Calculated properties

In2S3 (R-3m) by optB86b-vdW -> enthalpy of formation -0.7 eV atom⁻¹; vs measured: In2S3 (I41/amd): formation enthalpy -85 kcal/mol, or -0.737 eV/atom (298 K)
tetragonal TiCoSi (P4/nmm, No. 129), external pressure of 10 GPa by r2SCAN+rVV10 -> average volume per atom 12 Å³/atom
monoclinic MgPb2SnSe4 (C2/m, No. 12), external pressure of 1 GPa by DFT (PBEsol) -> average volume per atom 25 Å³/atom
hexagonal LiIBr2 (P63/mmc, No. 194), uniaxial [1-100] strain of -2% by DFT (PBEsol) -> theoretical band gap 0.5 eV
trigonal Ni2Ga2Sn (P-3m1, No. 164), (0001) in-plane biaxial strain of -4.5%, no out-of-plane cell relaxation by r2SCAN meta-GGA -> mean NN distance 2.357 Å, min. Ni–1NN distance 2.330 Å, longest Ni bond length in the first coordination shell 2.796 Å
CaZnGeH (P4/nmm) by HSE06 hybrid DFT (remark: doubtful: it includes the strain energy of another functional's geometry) -> enthalpy of formation -0.4 eV atom⁻¹
orthorhombic Sn2CSi5 (Cmm2, No. 35) by r2SCAN meta-GGA -> enthalpy of formation 0.4 eV atom⁻¹
rhombohedral KCoSe2 (R3m, No. 160) by PET-OMat-S (machine-learned potential) -> enthalpy of formation -0.6 eV atom⁻¹
tetragonal PbSnSe2 (P4/mmm, No. 123), +1.6% biaxial strain parallel to (001) by PET-OMAD-S (machine-learned potential) (remark: without LO-TO splitting) -> highest optical phonon frequency at Γ 93 cm-1
tetragonal ScBiO2I2 (P4mm, No. 99) by rVV10 -> effective mass of electrons 0.26 m_0
trigonal Nb2W3Mo4 (P-3m1, No. 164), -1% biaxial strain parallel to (0001) by HISS -> average volume per atom 16 Å³/atom
orthorhombic TaMo2 (Cmcm, No. 63) by r2SCAN meta-GGA -> electron-phonon resistivity at 300 K 6 μΩ·cm
CuAu-ordered CuAlSe2, uniaxial [110] strain of -0.8% by GW (G0W0@HSE06) -> theoretical lowest direct bandgap 2.363 eV; vs measured: unstrained CuAlSe2 (chalcopyrite, I-42d): band gap 2.7 eV (298 K)
cubic FeCo3Mn4 (Im-3m, No. 229) by DFT (PBEsol) -> min. optical phonon freq. at Γ (imag. as negative) 175.7 cm-1
orthorhombic ZnAs, external pressure of 16 GPa by r2SCAN meta-GGA -> min. optical phonon freq. at Γ (imag. as negative) 47.12 cm-1, direction-averaged lattice contribution to the thermal conductivity at room temperature 4.960 W/mK, orientation-averaged phonon thermal conductivity at room temperature for isotopically pure material 4.994 W/mK; vs measured: ZnAs (Pbca) at ambient pressure: thermal conductivity 2 W/(m K) (295 K, total conductivity measured at 2-400 K)
rhombohedral ordered In0.25Ga0.75P0.25As0.75 (R3m, No. 160) by DFT-LDA -> theoretical band gap 0.0 eV